First-principles data

compound; space group; case; method; remark; result; observed
C₅H₅FBrN; P2₁/m, monoclinic; at 3 GPa; HSE06+D3; -; "lattice constant a 6.321 Å; lattice constant b 5.637 Å; lattice constant c 7.781 Å; density 2.186 g/cm³; mean distance to the nearest neighbour 1.187 Å; shortest distance from N to its first shell of neighbours 1.059 Å"; -
As1 Sb1 Se1 Te2; -; sheet; HSE06@PBE; doubtful; electron affinity 4.60 eV; -
Hf3 Nb1 O8; Cmmm, orthorhombic; -; PBEsol; doubtful: a missing or small moment may come from starting with too little spin, or none; density of states within about 0.4 eV of the Fermi level 0.402 states/eV per atom; -
Cr3NbTi2N6; P3m1; -; PET-OMat-S (machine-learned potential); -; volume 9.4 Å³/atom; -
S1 Sn5 Te4; R-3m, rhombohedral; +2% biaxial strain in the (10-10) plane, other dimensions held; PBEsol; -; "energy relative to the unstrained cell 7.972 meV/atom; mean in-plane stress, positive in tension 2.094 GPa"; -
Bi1 In1 S3 Sb2 Te3; Pm, monoclinic; -; mTASK; doubtful; onset of strong absorption (10 per μm) 1.553 eV; -
W1 Zr8; I4/mmm, tetragonal; -; PBEsol; -; volume 21.2 Å³/atom; -
Ag1 Ba1 Bi1 Te3; P2₁/m, monoclinic; -; ωB97X; -; calculated band gap 5.51 eV; -
spinel germanium(IV) nitride; -; -0.8% biaxial strain in the (110) plane; r2SCAN; -; mean electron mass 0.35 m_e; -
LaGe; P63/mmc; started as wurtzite; BEEF-vdW; doubtful; mean Fermi velocity 2.580 10⁵ m/s; -
Bi2 Mg1 O6; P4₂/mnm, tetragonal; +1% biaxial strain in the (001) plane; HSE06; -; "calculated smallest direct gap 1.009 eV; median energy of the optical transitions 6.971 eV"; unstrained Bi2 Mg1 O6 (P42/mnm): band gap = 1.8 eV (powder, optical band gap)
NbW6Al; R-3m; -; HSE06; -; calculated band gap 0.00 eV; -